DFT results

Crystal, Space group, System, experiment, Method, Remark, Result
AuPtNb₂, "I4/mmm, #139", -, -, HSE06, -, cell volume per atom 17 Å^3/atom
PbSi₅, "C2/m, #12", -, -, LDA, doubtful: it includes the strain energy of another functional's geometry, heat of formation 0.2 eV/atom
CuCN (cuprous cyanide), "P6mm, #183", -, -, rVV10, -, computed minimum vertical band gap 1.489 eV
CrB-type YGe, -, shear strain of +1.2% between the [010] and [100] directions, -, LDA, without LO-TO splitting, highest phonon wavenumber at q = 0 (without LO–TO splitting) 215 cm⁻¹
SnPb₃SeTe₃, "P4/mmm, #123", "biaxial ε∥ = +1%, (001) plane", -, optB88-vdW, -, cell volume per atom 35 Å^3/atom
Rb₂TiCl₆ (rubidium hexachlorotitanate(IV)), "P-3m1, #164", -, Rb2TiCl6 (Fm-3m): density = 2.92 g/cm³ (298 K), r2SCAN, -, mass per unit volume 2.900 g/cm3; average nearest-neighbor distance ⟨dNN⟩ 2.605 Å; lattice parameter a 6.979 Å; c lattice constant 5.858 Å; ⟨d⟩ from the Rb site to its 12 NNs 3.548 Å
LaCuOS (lanthanum copper oxysulfide), "Cmme, #67", -, LaCuOS (P4/nmm): volume = 17.00 Å³/atom (diffraction), MACE-MPA-0 (machine-learned potential), -, cell volume per atom 18 Å^3/atom
AlIn₂P₂As, "P3m1, #156", -, -, B1WC, -, computed band-gap energy 1.8 eV
cubic AlPt₃, -, "biaxial ε∥ = -2.4%, (001) plane", -, MEAM (force field), -, cell volume per atom 14 Å^3/atom
ordered Cs₀.₅Rb₀.₅HCl₂, "I422, #97", -, -, WC, without LO-TO splitting, highest phonon wavenumber at q = 0 (without LO–TO splitting) 1184 cm⁻¹
Sc₂CH₂, "P-3m1, #164", constrained to the Sc₂CF₂ lattice, -, HLE17, -, computed minimum vertical band gap 1.367 eV
C49 zirconium disilicide, -, [100] axis strained uniaxially by +3%, unstrained ZrSi2 (Cmcm): volume = 16.79 Å³/atom (diffraction), PBEsol, -, cell volume per atom 17 Å^3/atom
CuAg, "P4/nmm, #129", -, -, PBEsol, -, ab-plane ρ × λ 7.619 10⁻¹⁶ Ω m²; ρ0λ along c 9.032 10⁻¹⁶ Ω m²
WCuNi2, I-4m2, -, -, PET-OMat-S (machine-learned potential), without LO-TO splitting, highest phonon wavenumber at q = 0 (without LO–TO splitting) 252 cm⁻¹
SiBr4, I-42m, at 2 GPa, "SiBr4 (P21/c) at ambient pressure: volume = 33.91 Å³/atom (147 K, diffraction)", r2SCAN+D3(BJ), -, cell volume per atom 29 Å^3/atom
PbBa₂F₆, "Immm, #71", -, -, LDA (VWN), -, electron effective mass 0.94 m_e
AlV₃Zr₂, "R-3m, #166", -, -, PBEsol, -, electronic density of states near the Fermi level (within about 0.2 eV) 1.680 states/eV per atom; isotropic shear modulus μ (Hill approximation) 42.30 GPa; Hill Young's modulus EH 115.3 GPa; c11 188.9 GPa; c12 130.2 GPa; c13 98.89 GPa
tetragonal platinum monosulfide, -, "biaxial ε∥ = -0.8%, (110) plane", -, optB86b-vdW, -, softest optical mode frequency at q = 0 (negative if unstable) 103.4 cm⁻¹
IrSrKH₆, "F-43m, #216", -, -, LDA, -, incompressibility 41 GPa
Nb₃Te₂, "I4/mmm, #139", "biaxial ε∥ = -1%, (001) plane", -, MN15-L, -, electronic density of states near the Fermi level (within about 0.2 eV) 0.443 states/eV per atom
ordered Cd₀.₇₅Zn₀.₂₅Se, "R3m, #160", at 2 GPa, -, HSE06, without LO-TO splitting, highest phonon wavenumber at q = 0 (without LO–TO splitting) 231 cm⁻¹
ordered ZrNiGe₀.₅Si₀.₅, "P4mm, #99", -, -, r2SCAN+rVV10, -, electronic density of states near the Fermi level (within about 0.2 eV) 0.518 states/eV per atom
Mn₂VTa₃Ti₄, "Amm2, #38", -, -, r2SCAN, doubtful: the cell and its end members may not have kept one structure, energy relative to the composition-weighted average of Ti₂V₂Mn and Ti₂Ta₂Mn in their I4/mmm forms 36.95 meV per atom
BaSrRh4Ge2As2, Amm2, -, -, HSE06, -, electronic density of states near the Fermi level (within about 0.4 eV) 0.290 states/eV per atom; isotropic shear modulus μ (Hill approximation) 44.68 GPa; Hill Young's modulus EH 112.0 GPa; largest normal-mode wavenumber at the simulation cell's Brillouin-zone center 267.2 cm⁻¹; isotropic Poisson ratio (VRH) 0.253; vL (polycrystal) 4.227 km/s